Simulation summary

Task: estimate the PBE result for CuNiRu (Fmm2).
Answer: density of states within about 0.2 eV of the Fermi energy 1.452 states/eV per atom and average vF 2.565 10⁵ m/s

Task: estimate the r²SCAN result for NTa (P63/mmc) (using the ZrN cell parameters).
Answer: density of states within about 0.2 eV of the Fermi energy 0.242 states/eV per atom

Task: estimate the PBE result for L12 Ni3Pt (Pm-3m) (using the PtCu3 cell parameters).
Answer: density of states within about 0.2 eV of the Fermi energy 1.669 states/eV per atom, average vF 2.146 10⁵ m/s, spin polarization ratio near the Fermi energy -75.49 % and largest atomic spin magnetic moment 0.727 μ_B

Task: estimate the r²SCAN+rVV10 result for IrScSi3 (I4mm) (+4.5% axial strain along [110] at fixed cross-section).
Answer: density of states within about 0.2 eV of the Fermi energy 0.283 states/eV per atom

Task: estimate the PBE result for Si3Sn2 (R-3m).
Answer: density of states within about 0.2 eV of the Fermi energy 0.137 states/eV per atom

Q: What does r²SCAN give for B2 AlPd (+1.6% axial strain along [110] at fixed cross-section)?
A: The density of states within about 0.2 eV of the Fermi energy is 0.300 states/eV per atom.

Q: What does PBE give for IrPdSi2 (Pmn21)?
A: The density of states within about 0.2 eV of the Fermi energy is 0.189 states/eV per atom.

Q: What does PBEsol give for MnRbTe2 (I-4m2) (+3% (001) biaxial strain)?
A: The density of states within about 0.2 eV of the Fermi energy is 0.443 states/eV per atom, the average vF is 3.731 10⁵ m/s, the spin polarization ratio near the Fermi energy is 99.78 %, the largest atomic spin magnetic moment is 3.736 μ_B and the mean in-plane normal stress in the tension-positive convention is 0.322 GPa.

Task: estimate the PBEsol result for marcasite-type NiSb2 (+1.6% equibiaxial strain in (010), other strain components zero).
Answer: density of states within about 0.2 eV of the Fermi energy 0.420 states/eV per atom, strain-induced change in total energy 7.288 meV per atom and mean in-plane normal stress in the tension-positive convention 3.416 GPa

Q: What does WC give for Cu2NPPb (P4/mmm) (under 6 GPa pressure)?
A: The density of states within about 0.2 eV of the Fermi energy is 0.523 states/eV per atom.

Q: What does PW91 give for B2 InTe?
A: The density of states within about 0.2 eV of the Fermi energy is 0.670 states/eV per atom and the average vF is 7.116 10⁵ m/s.

Task: estimate the LDA result for Ge2TiZr (Amm2) (-2% (001) biaxial strain).
Answer: density of states within about 0.2 eV of the Fermi energy 0.386 states/eV per atom, strain-induced change in total energy 12.59 meV per atom and mean in-plane normal stress in the tension-positive convention -6.013 GPa

Q: What does PBEsol give for alpha-Fe?
A: The density of states within about 0.2 eV of the Fermi energy is 0.942 states/eV per atom, the average vF is 4.148 10⁵ m/s, the spin polarization ratio near the Fermi energy is 46.27 % and the largest atomic spin magnetic moment is 2.158 μ_B.
Experimentally, it has an ordered moment of 2.2 μB (for Fe, by neutron scattering).

Q: What does r²SCAN give for GeIrRuSi (P4mm) (+0.5% (001) biaxial strain)?
A: The density of states within about 0.2 eV of the Fermi energy is 0.445 states/eV per atom, the average vF is 5.206 10⁵ m/s, the strain-induced change in total energy is 0.976 meV per atom and the mean in-plane normal stress in the tension-positive convention is 1.882 GPa.

Task: estimate the LDA result for HfO6RuSr2 (I4/m).
Answer: density of states within about 0.2 eV of the Fermi energy 0.328 states/eV per atom, spin polarization ratio near the Fermi energy -68.17 % and largest atomic spin magnetic moment 1.361 μ_B

Task: estimate the r²SCAN result for LaPtSb (P-6m2).
Answer: density of states within about 0.2 eV of the Fermi energy 0.370 states/eV per atom, average vF 3.637 10⁵ m/s, polycrystalline shear modulus in the Voigt-Reuss-Hill approximation 30.79 GPa, Hill-averaged Young's modulus 83.43 GPa, C11 170.6 GPa and C12 130.9 GPa